Calculated properties

MACE-MPA-0 (machine-learned potential) predicts that CdGeSeTe (No. 160) has a C11 of 36.27 GPa, a C12 of 21.91 GPa, a C13 of -0.86 GPa, a C33 of 24.52 GPa and a C44 of -20.32 GPa.

r2SCAN meta-GGA gives a 2D form of BiScSe2Te (remark: doubtful) an E_vac − E_CBM of 4.1 eV.

PW91 predicts that Al6NiCoRu (No. 44) has a calculated energy gap of 0.0 eV.

r2SCAN meta-GGA gives triclinic WCuO4 (No. 2) a maximum local spin moment of 0.685 Bohr magnetons. Measurements on it find an ordered moment of 0.67 μB (for Cu).

DFT (PBEsol) gives Li2FeP2S6 (P312) a cell volume per atom of 18 Å^3/atom.

PBE+D3(BJ) predicts that Na2H2OSe (Pm) (at 4 GPa) has an effective mass of electrons of 0.34 m_e.

SevenNet-0 (machine-learned potential) gives Ga7P5As2 (No. 160) (remark: without LO-TO splitting) a highest Γ-point phonon frequency of 341 cm⁻¹.

DFT-LDA predicts that Ti4S7Te (Pm) (+2% biaxial strain in the (001) plane) (remark: doubtful) has a DOS within ~0.4 eV of E_F of 0.528 states/eV per atom.

DFT (PBEsol) predicts that Al2YTiO6 (No. 121) has a lowest ω_opt(Γ) (< 0 if imaginary) of -240.1 cm⁻¹.

optB88-vdW predicts that L12 FeNi3 (Pm-3m) (+1.5% uniaxial strain along [001]) has a D(E_F) of 0.796 states/eV per atom, an average v_F of 2.942 10⁵ m/s, a spin polarization near E_F of -62.43 %, a maximum local spin moment of 2.844 Bohr magnetons, a ΔE vs. the undeformed cell of 1.341 meV per atom and a longitudinal stress in uniaxial tension (+) or compression (−) of 2.590 GPa. Experiment gives unstrained FeNi3 (Cu3Au type (L1_2), Pm-3m) an ordered moment of 2.97 μB (for Fe, 298 K, neutron diffraction and magnetization).

DFT (PBE) predicts that Al2GaPAs2 (No. 156) ((0001)-plane biaxial strain: +2.25%, cell clamped out of plane) (remark: doubtful) has an average electronic part of the relative permittivity of 10.86.

HSE06@PBE predicts that BiSbSe2Te (R3m) (+2% uniaxial strain along [1-100]) (remark: doubtful: the step to a band edge, which was taken from another method's bands, may not hold here) has a calculated energy gap of 0.0 eV. As measured, unstrained BiSbSe2Te (alloy, R-3m) has a band gap of 0.16 eV (300 K, onset of infrared transmittance).

PBE+D3 predicts that PbHgSe2 (No. 156) has a hole effective mass m_h* harmonically averaged over directions of 0.536 m_e.

PBE+D3(BJ) predicts that ReMo2S6 (No. 156) ((0001) plane strained biaxially by -3%) has a magnetization M of 0.0 Bohr magnetons per atom.

PET-MAD-S 1.6+D3(BJ) (machine-learned potential) predicts that SnZrS2Se2 (No. 156) (uniaxial strain ε = -2% along [1-100]) has a cell volume per atom of 24 Å^3/atom.

DFT-LDA predicts that Si2C3 (No. 166) (remark: doubtful: it includes the strain energy of another functional's geometry) has an E_f of 0.5 eV atom⁻¹.